Q: What does PBEsol give for the (100) facet of NaPd3 (I4/mmm) (slab thickness = 3.9 Å)?
A: The average nearest-neighbor distance is 2.628 Å, the separation of the film's two opposite outermost atomic planes is 3.674 Å and the shortest interatomic distance d_min is 2.534 Å.

Q: What does PBE give for the (11-20) surface of HfNbW2C3 (R3m) (6.3 Å film)?
A: The mean density of states in a window of roughly ±0.2 eV centred on E_F is 0.536 states/eV per atom.

Task: estimate the PW91 result for Ag2PbO2 (C2/c).
Answer: calculated largest eigenvalue gap in the neighborhood of the Fermi level 1.349 eV and calculated E_LUMO − E_HOMO 1.349 eV

Q: What does PBE give for the (010) facet of WMoC (Pna21) (slab thickness = 12.2 Å)?
A: The mean density of states in a window of roughly ±0.2 eV centred on E_F is 0.589 states/eV per atom.

Q: What does PBE+D3(BJ) give for a sheet of Bi2S3?
A: The electron band mass is 0.15 m_e.

Task: estimate the PBEsol result for NaH4AsO5 (P21/m).
Answer: E_f -1.33 eV per atom

Q: What does LDA give for the (11-20) facet of trigonal Y2O2S (slab thickness = 7.5 Å)?
A: The conduction band minimum below the vacuum level is 2.35 eV.

Q: What does PBE give for Co2CuAu3In6 (P2/m) (remark: doubtful)?
A: The total magnetic moment per atom is 0.15 μB per atom.

Task: estimate the optB88-vdW result for Te_{i} (q = 0) in NbMoTe4 (P-6m2) (relative to the pure elements, supercell of 24 atoms) (remark: doubtful: it includes the strain energy of another functional's geometry).
Answer: formation energy E_f 3.22 eV

Q: What does PET-OMAD-S+D3(BJ) (machine-learned potential) give for ordered SnS0.6Se1.4 (Cm)?
A: The polycrystalline shear modulus in the Voigt-Reuss-Hill approximation is 21.34 GPa, the VRH Young's modulus is 54.84 GPa and the Hill-averaged Poisson ratio is 0.285.

Q: What does MACE-MPA-0 (machine-learned potential) give for InGa3SbP3 (R3m)?
A: The compression modulus is 66 GPa.

Q: What does PBEsol give for the (110) surface of MoTi (Pm-3m) (4.4 Å film)?
A: The workfunction is 4.55 eV.

Q: What does SevenNet-l3i5+D3(BJ) (machine-learned potential) give for ordered Mg0.5Zn0.5Se (R3m) (remark: without LO-TO splitting)?
A: The highest phonon wavenumber at q = 0 (without LO–TO splitting) is 291 cm^-1.

Q: What does PBEsol give for the (0001) facet of Ag3Cd (P63/mmc) (slab thickness = 4.8 Å)?
A: The average nearest-neighbor distance is 2.871 Å, the separation of the film's two opposite outermost atomic planes is 2.515 Å and the shortest interatomic distance d_min is 2.863 Å.

Task: estimate the PBE result for Pb_{Ga} (site 3 of 3) in Mg2ScGa3O8 (Cm) (1-in-6 replacement).
Answer: a-axis lattice constant 17.31 Å, length of lattice vector b 3.404 Å, unit-cell parameter c 5.772 Å, average bond length at the dopant site (5 nearest neighbors) 2.217 Å and ΔV_atom/V_atom 6.596 %

Task: estimate the PBEsol result for V_{S} (q = 0) in beta-Zr2N2S (40-atom supercell).
Answer: average outward relaxation of the first-neighbor shell around the defect -0.008 Å and maximum host-atom displacement 0.036 Å

Task: estimate the PBE result for diamond cubic Si.
Answer: a-axis lattice constant 5.468 Å
Experiment gives it a = 5.43 Å (diamond, 300 K).

Task: estimate the r²SCAN+rVV10 result for Cd substituting for Sb (site 1 of 2) in Ge3Sb2Se6 (Cm) (1 in 6).
Answer: a-axis lattice constant 6.779 Å, length of lattice vector b 3.915 Å, unit-cell parameter c 20.62 Å, average bond length at the dopant site (6 nearest neighbors) 2.832 Å and ΔV_atom/V_atom -0.743 %

Q: What does PBE give for MoSi3C4 (Cm)?
A: The a-axis lattice constant is 20.83 Å, the length of lattice vector b is 3.151 Å and the unit-cell parameter c is 5.524 Å.

Q: What does PBE give for a sheet of HfSn2Te3S2Se (remark: doubtful)?
A: The workfunction is 5.37 eV.

Task: estimate the PET-OMat-S (machine-learned potential) result for Hf_{La} (site 1 of 3) in Cs3La3Si2I4 (Cc) (1-in-6 replacement).
Answer: substitution energy 2.26 eV

Q: What does r2SCAN give for the (001) facet of beta-MoB (Cmcm) (slab thickness = 6.1 Å)?
A: The mean density of states in a window of roughly ±0.2 eV centred on E_F is 0.625 states/eV per atom.

Task: estimate the r2SCAN result for the (110) facet of B2 AlRu (Pm-3m) (slab thickness = 10.6 Å).
Answer: calculated E_gap 0.00 eV
In the lab, bulk AlRu (Pm-3m) shows a band gap of 0 eV (metallic, no gap).

Task: estimate the PBEsol result for the (0001) surface of Fe2O3 (R-3c) (8.9 Å film) (remark: doubtful: it includes the strain energy of another functional's geometry).
Answer: E_surf 1.26 J/m^2
Experimentally, Fe2O3 (R-3c) has a mean surface energy of 1.35 J/m² (300 K).

Q: What does PBEsol give for Ti substituting for Nb in Ba4Nb2O9 (P63/m) (1 in 4)?
A: The net spin magnetisation per cell is 1 Bohr magnetons and the highest spin magnetic moment among all atomic sites is 0.160 Bohr magnetons.

Task: estimate the PBEsol result for the (100) facet of W2MoGe2Si4 (Fmm2) (slab thickness = 6.9 Å).
Answer: mean density of states in a window of roughly ±0.2 eV centred on E_F 0.662 states/eV per atom

Task: estimate the PET-OMAD-S (machine-learned potential) result for the (010) facet of ordered Si0.75Ge0.25 (Cc) (hydrogen-terminated film, 6.7 Å thick).
Answer: E_surf with the bulk solid and H2 molecules as reference states 0.153 J/m^2

Task: estimate the WC result for the (11-20) surface of In2NP (P3m1) (7.8 Å film) (remark: doubtful: it includes the strain energy of another functional's geometry).
Answer: E_surf 0.53 J/m^2

Q: What does AM05 give for luzonite-type In0.25Ga0.75As?
A: The calculated largest eigenvalue gap in the neighborhood of the Fermi level is 0.228 eV and the calculated E_LUMO − E_HOMO is 0.228 eV.
When In0.25Ga0.75As (alloy, F-43m) is measured, the band gap is 1.18 eV (film, strained on GaAs, optical measurement).

Q: What does PBEsol give for the (11-20) facet of AlB2-type YB2 (slab thickness = 9.8 Å)?
A: The mean density of states in a window of roughly ±0.2 eV centred on E_F is 0.478 states/eV per atom.

Task: estimate the PBE result for the (110) facet of β-LiAl (Fd-3m) (slab thickness = 15.7 Å).
Answer: E_surf 0.73 J/m^2

Task: estimate the r²SCAN+D3(BJ) result for a sheet of AgNO2 (Imm2) (2 layers thick).
Answer: conduction band minimum below the vacuum level 5.27 eV